{"compound": "LaPt₂Au₂", "space_group": "No. 71", "method": "MS-B86bl", "remark": "doubtful: the cell and its end members may not have kept one structure", "ΔH_mix relative to LaAu₄ (I4/mmm) and LaPt₄ (I4/mmm) [meV/atom]": -20.05}
{"compound": "tetragonal diiron boride", "space_group": "No. 140", "method": "rSCAN", "electronic density of states near the Fermi level (within about 0.4 eV) [states/eV per atom]": 0.477, "spin polarisation of the electronic states near the Fermi level [%]": -44.72, "maximum local spin moment [μ_B]": 2.428, "experiment": "ordered moment 1.9 μB (tetragonal CuAl2-type, for Fe)"}
{"compound": "Hf3ZrO", "space_group": "Pm-3m", "system": "N substituting for O, 25% N", "method": "r2SCAN meta-GGA", "electronic density of states near the Fermi level (within about 0.4 eV) [states/eV per atom]": 0.689}
{"compound": "SrAg₂Si₂", "space_group": "No. 139", "system": "lanthanum at the strontium position, on 1 of 5 sublattice sites", "method": "r2SCAN meta-GGA", "substitution energy [eV]": -0.93}
{"compound": "Ti₂VMoC₄", "space_group": "No. 160", "system": "aluminum at the titanium position (site 1 of 2), on 1 of 8 sublattice sites", "method": "r2SCAN+SOC", "remark": "doubtful: it includes the strain energy of another functional's geometry", "substitution energy [eV]": 2.71}
{"compound": "MoP2", "space_group": "Cmc21", "method": "r2SCAN meta-GGA", "electronic density of states near the Fermi level (within about 0.4 eV) [states/eV per atom]": 0.161}
{"compound": "TiMo₂W₃PtAl", "space_group": "No. 1", "method": "r2SCAN+SOC", "formation enthalpy [eV atom⁻¹]": -0.17}
{"compound": "ZnN₆", "space_group": "No. 5", "method": "AM05", "remark": "doubtful: it includes the strain energy of another functional's geometry", "formation enthalpy [eV atom⁻¹]": 0.33, "experiment": "ZnN6 (phase not stated): formation enthalpy 0.322 eV/atom (298.15 K)"}
{"compound": "Ag₃Te", "space_group": "No. 221", "method": "r2SCAN meta-GGA", "a [Å]": 4.317}
{"compound": "Ir₇Cu", "space_group": "No. 225", "system": "lithium at the copper position, on 1 of 4 sublattice sites", "method": "vdW-DF-cx", "electronic density of states near the Fermi level (within about 0.4 eV) [states/eV per atom]": 1.090}
{"compound": "L12 FePd3", "space_group": "Pm-3m", "system": "Mo substituting for Fe, 1 in 8", "method": "r2SCAN meta-GGA", "substitution energy [eV]": 0.45}
{"compound": "CdBe₂SeS₂", "space_group": "No. 9", "method": "HSE06 hybrid DFT", "directionally averaged hole effective mass (harmonic mean) [m0]": 0.883, "ΔH_mix relative to CdBe₂S₃ (Cc) and CdBe₂Se₃ (Cc) [meV/atom]": 18.52}
{"compound": "MgTiAu₄", "space_group": "No. 123", "method": "PET-OMAD-S (machine-learned potential)", "bulk modulus B0 [GPa]": 135}
{"compound": "Hf₅Ru₆Sn", "space_group": "No. 71", "system": "(0 0 1) face, 20.4 Å slab", "method": "optB88-vdW", "remark": "doubtful: it includes the strain energy of another functional's geometry", "surface energy σ [J m⁻²]": 2.72}
{"compound": "K₂PbZrSe₄", "space_group": "No. 10", "system": "arsenic at the selenium position (6-fold site), on 1 of 16 sublattice sites", "method": "DFT-LDA", "remark": "doubtful: it includes the strain energy of another functional's geometry", "substitution energy [eV]": 1.81}
{"compound": "Ba₃Sc₂BiO₉", "space_group": "No. 164", "system": "neutral scandium-on-barium antisite (site 1 of 2), 30-atom supercell, referenced to the pure elements", "method": "r2SCAN meta-GGA", "formation energy E_f [eV]": -1.69}
{"compound": "Ti₃MoGe₈", "space_group": "No. 6", "method": "r2SCAN meta-GGA", "electronic density of states near the Fermi level (within about 0.4 eV) [states/eV per atom]": 0.464, "ΔH_mix relative to TiGe₂ (Pnma) and MoGe₂ (Pnma) [meV/atom]": 59.74}
{"compound": "MgSn2", "space_group": "R32", "system": "In substituting for Mg, 1 in 8", "method": "r2SCAN meta-GGA", "remark": "doubtful: it includes the strain energy of another functional's geometry", "substitution energy [eV]": 0.20}
{"compound": "BaLa₂Se₃", "space_group": "No. 164", "system": "(101̄0) face, 11.3 Å slab", "method": "r2SCAN meta-GGA", "electronic density of states near the Fermi level (within about 0.2 eV) [states/eV per atom]": 0.590}
{"compound": "Ba₃Sr₂Ca", "space_group": "No. 65", "system": "(1 0 0) face, 16.6 Å slab", "method": "GGA-PBEsol", "surface energy σ [J m⁻²]": 0.39}
{"compound": "Nb₁₀Mo", "space_group": "No. 12", "system": "(0 0 1) face, 12.3 Å slab", "method": "HSE06 hybrid DFT", "electronic density of states near the Fermi level (within about 0.2 eV) [states/eV per atom]": 0.964}
{"compound": "LuCoH₃", "space_group": "No. 63", "system": "neutral vacant hydrogen site (4-fold site), simulation box of 30 atoms", "method": "r2SCAN meta-GGA", "remark": "doubtful: a label or description may not fit the structure that was computed", "average outward movement of the atoms coordinating the defect site [Å]": 0.009}
{"compound": "Nb2RuCo3", "space_group": "P63/mmc", "system": "Ir substituting for Ru, 1 in 6", "method": "r2SCAN+rVV10", "electronic density of states near the Fermi level (within about 0.4 eV) [states/eV per atom]": 1.132, "spin polarisation of the electronic states near the Fermi level [%]": -12.96, "net spin magnetisation per cell [μ_B]": 27.56, "maximum local spin moment [μ_B]": 1.603}
{"compound": "Ti4Al5", "space_group": "I4/mmm", "system": "(110) surface, 18.3 Å film", "method": "HISS", "electronic density of states near the Fermi level (within about 0.2 eV) [states/eV per atom]": 0.521}
{"compound": "NbMoSe₄", "space_group": "No. 160", "system": "neutral niobium-on-molybdenum antisite, simulation box of 24 atoms", "method": "rev-vdW-DF2", "electronic density of states near the Fermi level (within about 0.4 eV) [states/eV per atom]": 0.564}
{"compound": "TiCuSb", "space_group": "No. 139", "system": "(0 0 1) face, 20.1 Å slab", "method": "vdW-DF2", "work function [eV]": 4.22}
{"compound": "MgIr₂Sn₂", "system": "(101̄0) thin film, film thickness ~12 Å, plane indexed on the ordered lattice", "method": "optB86b-vdW", "work function [eV]": 4.76}
{"compound": "Zr₆AgIn", "space_group": "No. 200", "method": "HSE06 hybrid DFT", "electronic density of states near the Fermi level (within about 0.4 eV) [states/eV per atom]": 0.730}
{"compound": "NbV₂C", "space_group": "No. 63", "system": "(0 1 0) face, 8.8 Å slab", "method": "r2SCAN meta-GGA", "work function [eV]": 3.94}
{"compound": "ZrTi₂Se₆", "system": "neutral vacant selenium site (next to 1 Ti and 2 Zr) in a sheet, 27-atom supercell, referenced to the pure elements", "method": "vdW-DF2", "remark": "doubtful: it includes the strain energy of another functional's geometry", "formation energy E_f [eV]": 1.93}
{"compound": "Ta₂Nb₂TiC₅", "space_group": "No. 160", "system": "vanadium at the niobium position (site 2 of 2), on 1 of 8 sublattice sites", "method": "r2SCAN+SOC", "electronic density of states near the Fermi level (within about 0.4 eV) [states/eV per atom]": 0.330}
{"compound": "RhPd₄Pt₄", "space_group": "No. 8", "method": "GGA-PBEsol", "mean atomic volume [Å³/atom]": 14.6}